Calculated properties

W, +2.25% uniaxial strain along [110]; DFT-PBEsol; atomic volume: 16 A^3/atom; vs experiment: unstrained W (Im-3m): volume 15.85 Å³/atom (diffraction)